Computed values

We ran r2SCAN+rVV10 on AgF2 (Immm) and found that its calculated band gap is 0.93 eV. Experimentally, AgF2 (alpha-AgF2, Pbca) has a band gap of 2.2 eV (ceramic, spectroscopic ellipsometry). When Nb2Mn2FeB2 (Pmmn) is calculated with r2SCAN, the formation energy is -0.45 eV per atom.